Simulation summary

Formula & Space group & Case & Theory & Remark & Result & expt. \\
\hline
half-Heusler BiPtDy & - & (001)-plane biaxial strain: +0.5% & AM05+U & doubtful: the cells may be in different spin or electronic states, so their differences needn't come from the stated change & electronic DOS in a window of about ±0.2 eV centered on the Fermi energy 0.087 states/eV per atom; near-EF spin polarization -26.91 %; maximum site-projected spin moment 4.968 Bohr magnetons & - \\
Sr2ZrRuO6 & C2/m & +0.75% uniaxial strain along [100] & MACE-MPA-0 (machine-learned potential) & - & energy difference ΔE with respect to the unstrained lattice 0.379 meV atom⁻¹; uniaxial stress σ (positive in tension) 1.208 GPa & - \\
carborundum & P6_3/mmc & at the lattice parameters of GeC & r2SCAN & - & calculated E_gap 0.72 eV & unstrained SiC (6H, P63mc): band gap = 3.0 eV (300 K) \\
FeLiF4 & I4_1/amd & under 7.5 GPa pressure & mBJ & not the ground state; doubtful & reciprocal of the direction-averaged inverse hole effective mass 2.410 m0 & - \\
TaBiPb2O6 & P4/mmm & - & BLYP & - & E_form -1.67 eV per atom & - \\
O3-NaCoO2 & R-3m & - & TPSS & doubtful & reciprocal of the direction-averaged inverse hole effective mass 4.139 m0 & - \\
Pb2HfTiO6 & Fm-3m & - & mBJ & - & calculated smallest valence-to-conduction band gap at the same k-point 3.346 eV & - \\
Sn2Ni2CuAg3 & P-4m2 & uniaxially strained by -0.8% along [100] & SevenNet-l3i5 (machine-learned potential) & - & volume per atom 16.2 A^3/atom & - \\
silicon(IV) oxide & P2_13 & - & PET-OMAD-S+D3(BJ) (machine-learned potential) & - & volume per atom 14.2 A^3/atom & volume = 15.29 Å³/atom (diffraction) \\
HfSiC2 & P-4m2 & - & PBE & without LO-TO splitting & highest phonon wavenumber at q = 0 (without LO–TO splitting) 750 1/cm & - \\
Al4Ni2CoCu & Pmmm & - & PET-OMat-S (machine-learned potential) & - & volume per atom 12.2 A^3/atom & - \\
Cu3HgC & Pm-3m & -2.4% biaxial strain in the (001) plane & PBE & - & lowest ω_opt(Γ) (< 0 if imaginary) 81.41 1/cm & - \\